Simulation summary

[PBE+D3(BJ)] GaS (F-43m): cell volume per atom = 24.7 Å³ per atom; vs expt.: GaS (P63/mmc): volume 21.57 Å³/atom (diffraction)
[revPBE] B2 RuAl (Pm-3m): compression modulus = 196 GPa; vs expt.: bulk modulus 208 GPa (polycrystal, experimental column of Table 8)
[DFT (LDA)] WC-type VN (P-6m2), +3% uniaxial strain along [1-100]: electronic density of states near the Fermi level (within about 0.2 eV) = 0.172 states/eV per atom, E_strain = 13.65 meV per atom, uniaxial stress (tension positive) = 17.62 GPa
[PET-MAD-S 1.6 (machine-learned potential)] InGaPAs (R3m), +2.4% biaxial strain in the (0001) plane: lowest zone-centre optic mode frequency (negative when imaginary) = 61.35 cm-1
[PET-MAD-S 1.6 (machine-learned potential)] nickel nitride (Ni4N) (P-43m), +2% biaxial strain in the (001) plane: cell volume per atom = 10.5 Å³ per atom
[DFT-PBEsol] CaSbBr (Fdd2): electronic density of states near the Fermi level (within about 0.2 eV) = 0.347 states/eV per atom
[DFT-PBE] NiAg intermetallic (R-3m), +2% biaxial strain in the (11-20) plane: cell volume per atom = 14.7 Å³ per atom
[DFT-PBE] orthorhombic tridymite (SiO2) (C2221), +3% uniaxial strain along [010]: average electron effective mass = 0.56 m_e; vs expt.: SiO2 (amorphous): electron mass 0.5 m_e (film, tunnelling effective mass, thermally grown thin oxide, Fowler-Nordheim tunnelling)
[DFT (LDA)] Pb3Ta3C4Ge2 (P3m1): E_f = 0.77 eV atom⁻¹
[DFT-PBEsol] WMo3SeTe7 (Pm): electronic density of states near the Fermi level (within about 0.4 eV) = 0.350 states/eV per atom
[DFT-PBEsol] As (Pm-3m): cell volume per atom = 19.5 Å³ per atom; vs expt.: As (R-3m): volume 21.33 Å³/atom (78 K, diffraction)
[DFT-PBEsol] Al7N2P3As2 (Cm), at 1.5 GPa: a = 12.10 angstrom, b-axis lattice constant = 3.673 angstrom, unit-cell parameter c = 10.86 angstrom, density ρ = 3.170 g/cm3, average nearest-neighbor distance = 2.164 angstrom, minimum first-shell coordination distance d_min of Al = 1.903 angstrom
[DFT-PBEsol] AsI3, nanosheet: hole effective mass (harmonic mean over directions) = 0.848 m_e
[mBJ] Ti5SiN8 (F-43m), +1% biaxial strain in the (001) plane: hole effective mass (harmonic mean over directions) = 0.813 m_e
[SevenNet-0 (machine-learned potential)] magnesium zinc oxide (MgZn4O5) (I-4m2), -2.25% uniaxial strain along [001]: cell volume per atom = 12.4 Å³ per atom
[PET-OMAD-S+D3(BJ) (machine-learned potential)] Sn3S5Se (P3m1), -2.25% biaxial strain in the (0001) plane: cell volume per atom = 21.0 Å³ per atom
[DFT-PBE] M'-YTaO4 (P2/c): calculated band gap Eg = 4.13 eV; vs expt.: optical gap 5.1 eV (at an unstated temperature, from absorption and luminescence, on a powder)
[DFT-PBEsol] VSiCSn (P3m1): magnetic moment per atom = 0.78 Bohr magnetons per atom
[DFT-HSE06] In3As2Sb (Imm2) (remark: doubtful: the step to a band edge, which was taken from another method's bands, may not hold here): calculated band gap Eg = 0.00 eV
[revTPSS] hafnium molybdenum nitride (Hf2MoN3) (Immm), at 12 GPa: electronic density of states near the Fermi level (within about 0.2 eV) = 0.344 states/eV per atom
[DFT-PBEsol] Pb2TiSnO6 (P4/mmm), at 4 GPa: a = 5.605 angstrom, unit-cell parameter c = 3.985 angstrom, density ρ = 8.978 g/cm3, average nearest-neighbor distance = 2.124 angstrom, minimum first-shell coordination distance d_min of O = 1.931 angstrom, longest O bond length in the first coordination shell = 2.033 angstrom
[MACE-MPA-0 (machine-learned potential)] Ti5NbC3N3 (P3m1), -1% uniaxial strain along [1-100]: cell volume per atom = 10.0 Å³ per atom
[DFT-PBEsol] strontium magnesium tungsten oxide (Sr2MgWO6) (I4/m), +2% biaxial strain in the (001) plane, other dimensions held: E_strain = 8.530 meV per atom, ⟨σ∥⟩ (tension positive) = 5.643 GPa
[PBE+U] cobalt chromium nickel oxide (Co2Cr3NiO8) (R-3m): cell volume per atom = 10.6 Å³ per atom